Simulation summary

Formula & Symmetry & System & experiment & Method & Remark & Result \\
\hline
(10-10)-oriented La4In3 surface & R-3 & 8.4 Å thick layer & - & HSE06 & - & WF 3.12 eV \\
Sc4Pt2Ag & R-3m & - & - & r2SCAN & - & unit cell dimension a 4.664 Å; lattice parameter c 22.41 Å; mass per unit volume 8.001 g/cm³; average distance from each atom to its closest neighbor 2.778 Å; shortest interatomic distance 2.737 Å \\
Mn4FeGe3 & P-31m & neutral Fe-on-Ge antisite, 32-atom cell, from the pure elements & - & MACE-MPA-0 (machine-learned potential) & - & formation energy E_f 1.05 eV \\
TiCo8 & I4/mmm & - & - & PET-OMat-S (machine-learned potential) & - & heat of formation -0.08 eV/atom \\
MnPd5Bi & P4/mmm & neutral manganese antisite on the palladium site (MnPd) (10-fold site), 28-atom supercell, referenced to the pure elements & - & SevenNet-0 (machine-learned potential) & - & formation energy E_f 0.54 eV \\
(100)-oriented tetragonal CePdAl3 surface & - & 4.3 Å thick layer & bulk CePdAl3 (alloy, I4mm): band gap 0 eV (metallic, no gap) & MS-PBEl & - & theoretical E_g 0.00 eV \\
BaMgAg & I4/mmm & - & - & PBEsol+D3(BJ) & - & D(E) averaged from about 0.2 eV below to about 0.2 eV above E_F 0.749 states/eV per atom \\
Nb2MoGa2 & P4/mbm & (101) surface, 10.9 Å film & - & optB88-vdW & - & WF 4.24 eV \\
(001)-oriented Fe2Pd6Cu surface & Fmmm & 11.6 Å thick layer & - & PET-OMat-S (machine-learned potential) & - & E_surf 1.65 J/m^2 \\
titanium dioxide-II & Pbcn & - & TiO2 (Pbcn): band gap 3.18 eV (powder, nanostructure, valence-loss EELS and UV-VIS diffuse reflectance) & HSE06 & - & theoretical largest energy gap near the Fermi level 4.195 eV; theoretical gap between the highest occupied and lowest unoccupied levels 4.195 eV \\
La3Rh2Pt7 & C2/m & neutral platinum vacancy defect (VPt) (6-fold site), 36-atom supercell, referenced to the pure elements & - & optB88-vdW & doubtful: it includes the strain energy of another functional's geometry & formation energy E_f 1.98 eV \\
MgZnSe2 & Pmc21 & (010) surface, 7.1 Å film & - & r2SCAN & - & E_vac − E_VBM 6.18 eV \\
ZrTiPd & P4/mmm & neutral Ti vacancy, 54-atom cell & - & r²SCAN+SOC & - & D(E) averaged from about 0.4 eV below to about 0.4 eV above E_F 0.798 states/eV per atom \\
Ba2MgAl7 & P-4m2 & neutral Al vacancy (site 1 of 5), 30-atom cell, from the pure elements & - & r2SCAN & - & formation energy E_f 2.21 eV \\
NaVO2F2 & P21 & Ta substituting for V, 1 in 4 & - & HSE06 & - & unit cell dimension a 6.520 Å; cell length b 3.581 Å; lattice parameter c 7.266 Å; ⟨d_NN⟩ (dopant site, 5-fold coordination) 1.923 Å; relative variation of the volume per atom 3.026 % \\
(010)-oriented HgGa2Se2 surface & C2/m & 9.3 Å thick layer & - & HSE06 & - & theoretical minimum direct band gap 1.436 eV \\
NiRu7Si12 & C222 & - & - & r2SCAN & - & mass per unit volume 6.728 g/cm³; average distance from each atom to its closest neighbor 2.313 Å; unit cell dimension a 7.848 Å; cell length b 7.889 Å; lattice parameter c 8.795 Å; average distance from Ru to its 6 nearest neighbors 2.448 Å \\
Mg8Ag2In & Imm2 & - & - & r2SCAN & - & theoretical E_g 0.00 eV \\
CaMg6VO8 & P4/mmm & - & - & LDA & doubtful: the moment doesn't fit the electron count, so bands are partly filled on this k-mesh & highest spin magnetic moment among all atomic sites 2.911 Bohr magnetons \\
HfTiSi4 & Pmma & neutral hydrogen interstitial (H(i)), 48-atom supercell, referenced to the pure elements & - & r²SCAN+D3(BJ)-ATM & - & formation energy E_f 1.11 eV \\
(11-20)-oriented ZrGe2O6 surface & P-31m & 9.8 Å thick layer & - & PBEsol & - & electron affinity 4.01 eV \\
(100)-oriented Y4ScAs5 surface & I4/m & 9.0 Å thick layer & - & HLE17 & - & E_vac − E_VBM 4.91 eV \\
Ca2Pt3CuGa4 & P-4m2 & Sc substituting for Ca, 1 in 8 & - & GAM & - & D(E) averaged from about 0.4 eV below to about 0.4 eV above E_F 0.505 states/eV per atom \\
ScTlGeCl6 & - & thin (11-20)-oriented layer, roughly 10 angstroms thick, using the ordered phase's crystallographic axes & - & r2SCAN & - & theoretical minimum direct band gap 3.390 eV \\
(10-10)-oriented Ta2RuAl3 surface & P6_3/mmc & 8.8 Å thick layer & - & HSEsol+SOC & - & theoretical E_g 0.00 eV \\
scheelite-type yttrium orthovanadate & - & lanthanum-for-vanadium substitution (La(V)), site fraction 1/4 & - & PBEsol & - & net magnetic moment of the simulation cell (spin only) 2 Bohr magnetons; highest spin magnetic moment among all atomic sites 0.482 Bohr magnetons \\
(11-20)-oriented LaMnSbO6 surface & P312 & 10.2 Å thick layer & - & vdW-DF-cx & - & highest spin magnetic moment among all atomic sites 2.590 Bohr magnetons \\
(11-20)-oriented iron carbodiimide surface & P6_3/mmc & 4.6 Å thick layer & - & r2SCAN & not the ground state; doubtful: the run may have ended in a false, metastable or unconverged electronic or spin state & D(E) averaged from about 0.2 eV below to about 0.2 eV above E_F 0.221 states/eV per atom; spin polarization ratio near the Fermi energy -100 % \\
(100)-oriented HfZr2N surface & Cmc2_1 & 8.0 Å thick layer & - & r²SCAN+SOC & doubtful: it includes the strain energy of another functional's geometry & E_surf 2.19 J/m^2 \\
(110)-oriented HfCoNiIn surface & F-43m & 8.7 Å thick layer & - & HSEsol & - & net magnetic moment μ 0.30 μB per atom \\
La2PTe & R-3m & neutral hydrogen interstitial (H(i)), 28-site supercell & - & r2SCAN & - & D(E) averaged from about 0.4 eV below to about 0.4 eV above E_F 0.371 states/eV per atom \\
Pd2Au2Bi & P4/mbm & nickel-for-gold substitution (NiAu), site fraction 1/12 & - & HSEsol & - & D(E) averaged from about 0.4 eV below to about 0.4 eV above E_F 0.353 states/eV per atom; spin polarization ratio near the Fermi energy -1.18 % \\